Relaxed structures from a DFT study of anatase TiO2 (I41/amd) with Hf on 1.56% of the Ti sites (4.6×10²⁰ cm⁻³); periodic array of neutral dopants, at the undoped r2SCAN lattice

They can include metastable forms, forms that only their symmetry keeps from distorting, and reference structures, such as a clean host or a free molecule. Many lattices were held, and may come from another functional.

A doped cell (1 Hf, 128 O and 63 Ti atoms), relaxed in r2SCAN on the undoped crystal's lattice:
192
Lattice="-7.5551 -7.5551 9.58 -7.5551 7.5551 -9.58 7.5551 -7.5551 -9.58" pbc="T T T"
Ti 0.029 -0.944 -17.948
O 0.028 -0.944 -15.935
Ti -1.864 -0.944 -15.512
O 1.902 -2.837 -15.154
O -1.877 -2.838 -15.143
O -1.877 0.949 -15.143
O -1.87 -0.944 -13.545
Ti -1.89 -2.845 -13.16
Ti 1.882 -2.84 -13.172
Ti -1.89 0.956 -13.16
O -3.778 -2.832 -12.758
O -0.003 -2.847 -12.762
O -3.778 0.943 -12.758
O -5.666 -2.841 -11.176
O -1.889 -2.841 -11.176
O 1.885 -2.82 -11.191
O -5.666 0.952 -11.176
O -1.889 0.952 -11.176
O -5.667 4.724 -11.182
Ti -3.778 -6.613 -10.771
Ti -3.778 -2.834 -10.77
Ti 0.001 -2.834 -10.775
Ti -3.778 0.946 -10.77
O -3.778 -4.724 -10.366
O 0.005 -4.724 -10.369
O 3.778 -4.694 -10.41
O -3.778 -0.944 -10.369
O -0.008 -0.944 -10.371
O -3.778 2.836 -10.366
O 3.778 -6.544 -8.853
O -7.547 -6.611 -8.789
O -3.778 -6.611 -8.784
O -0.008 -6.611 -8.789
O -7.555 -2.834 -8.79
O -3.778 -2.833 -8.786
O 0 -2.834 -8.79
O -7.555 0.945 -8.79
O -3.778 0.945 -8.786
O -7.547 4.722 -8.789
Ti -3.778 -8.499 -8.373
Ti -0.029 -8.499 -8.368
Ti -7.556 -4.723 -8.382
Ti -3.778 -4.723 -8.379
Ti 0.001 -4.723 -8.382
Ti 3.778 -4.693 -8.397
Ti -7.556 -0.944 -8.386
Ti -3.778 -0.944 -8.382
Ti 0.001 -0.944 -8.386
Ti -7.556 2.835 -8.382
Ti -3.778 2.834 -8.379
O -5.657 -8.499 -7.962
O -1.898 -8.499 -7.962
O -5.667 -4.722 -7.975
O -1.888 -4.722 -7.975
O 1.889 -4.714 -7.976
O -5.667 -0.944 -7.979
O -1.888 -0.944 -7.979
O -5.667 2.833 -7.975
O 1.822 -8.499 -7.912
O 5.733 -8.499 -7.912
O -3.778 -8.499 -6.386
O -0.028 -8.499 -6.355
O -7.557 -4.727 -6.396
O -3.778 -4.714 -6.394
O 0.002 -4.727 -6.396
O 3.778 -4.732 -6.405
O -7.558 -0.944 -6.399
O -3.778 -0.944 -6.396
O 0.003 -0.944 -6.399
O -7.557 2.838 -6.396
O -3.778 2.825 -6.394
O 3.778 -8.499 -6.296
Ti -5.658 -8.499 -5.963
Ti -1.897 -8.499 -5.963
Ti -9.445 -4.721 -5.988
Ti -5.667 -4.723 -5.99
Ti -1.888 -4.723 -5.99
Ti 1.89 -4.721 -5.988
Ti -9.446 -0.944 -5.994
Ti -5.668 -0.944 -5.995
Ti -1.887 -0.944 -5.995
Ti -9.445 2.832 -5.988
Ti -5.667 2.834 -5.99
Ti 1.864 -8.499 -5.932
O -1.902 -10.392 -5.574
O 1.877 -10.393 -5.563
O -5.653 -6.607 -5.574
O -1.902 -6.607 -5.574
O 1.877 -6.606 -5.563
O -9.446 -2.834 -5.583
O -5.674 -2.833 -5.589
O -1.881 -2.833 -5.589
O 1.891 -2.834 -5.583
O -9.446 0.945 -5.583
O -5.674 0.944 -5.589
O -1.881 0.944 -5.589
O -5.673 -8.499 -3.987
O -1.882 -8.499 -3.987
O 1.87 -8.499 -3.965
O -9.453 -4.715 -3.996
O -5.681 -4.719 -4.003
O -1.874 -4.719 -4.003
O 1.898 -4.715 -3.996
O -9.451 -0.944 -4.007
O -5.665 -0.944 -4.007
O -1.89 -0.944 -4.007
O -9.453 2.826 -3.996
O -5.681 2.83 -4.003
Ti -1.882 -10.395 -3.592
Ti 1.89 -10.4 -3.58
Ti -5.673 -6.604 -3.592
Ti -1.882 -6.604 -3.592
Ti 1.89 -6.599 -3.58
Ti -9.448 -2.829 -3.592
Ti -5.678 -2.832 -3.605
Ti -1.877 -2.832 -3.605
Ti 1.893 -2.829 -3.592
Ti -9.448 0.94 -3.592
Ti -5.678 0.943 -3.605
Ti -1.877 0.943 -3.605
O -3.778 -10.395 -3.198
O 0.003 -10.403 -3.182
O -7.558 -6.596 -3.182
O -3.778 -6.604 -3.198
O 0.003 -6.596 -3.182
O -3.778 -2.852 -3.22
O -11.333 -2.826 -3.178
O -7.562 -2.824 -3.189
O 0.007 -2.824 -3.189
O -11.333 0.937 -3.178
O -7.562 0.935 -3.189
O -3.778 0.963 -3.22
O -1.885 -10.375 -1.611
O -5.67 -6.624 -1.611
O -1.885 -6.624 -1.611
O -9.443 -2.831 -1.602
O -5.671 -2.845 -1.622
O -1.884 -2.845 -1.622
O -13.222 0.942 -1.602
O -9.443 0.942 -1.602
O -5.671 0.956 -1.622
O -1.884 0.956 -1.622
Ti -3.778 -2.858 -1.253
Ti -3.778 0.969 -1.253
Ti -3.778 -10.38 -1.222
Ti -0.001 -10.389 -1.195
Ti -7.554 -6.61 -1.195
Ti -3.778 -6.619 -1.222
Ti -0.001 -6.61 -1.195
Ti -11.333 -2.831 -1.191
Ti -7.556 -2.832 -1.197
Ti 0.001 -2.832 -1.197
Ti -7.556 0.943 -1.197
O -3.778 -0.944 -0.889
O -0.005 -12.279 -0.789
O -3.778 -8.499 -0.799
O 0.008 -8.499 -0.791
O -7.55 -4.72 -0.789
O -3.778 -4.75 -0.83
O -0.005 -4.72 -0.789
O -11.333 -0.944 -0.783
O -7.545 -0.944 -0.78
O -0.01 -0.944 -0.78
O -3.778 -2.9 0.727
O -3.778 -10.379 0.777
O -7.555 -6.61 0.79
O -3.778 -6.62 0.777
O -11.333 -2.833 0.796
O -7.563 -2.833 0.791
Ti -3.778 -8.499 1.188
Ti -3.778 -4.751 1.183
Ti -7.554 -4.721 1.198
Hf -3.778 -0.944 1.197
O -1.889 -12.269 1.604
O -5.666 -8.499 1.599
O -1.889 -8.499 1.599
O -9.443 -4.722 1.605
O -5.666 -4.73 1.604
O -1.889 -4.73 1.604
O -3.778 -8.499 3.178
O -7.553 -4.717 3.184
O -3.778 -4.712 3.175
Ti -5.664 -8.499 3.586
Ti -9.443 -4.721 3.59
Ti -5.665 -4.723 3.592
O -5.664 -6.61 3.997
O -5.659 -8.499 5.573
O -9.429 -4.725 5.577
O -5.657 -4.729 5.584
Ti -5.662 -6.615 5.987
O -7.548 -6.62 6.391
Ti -7.554 -6.612 8.383
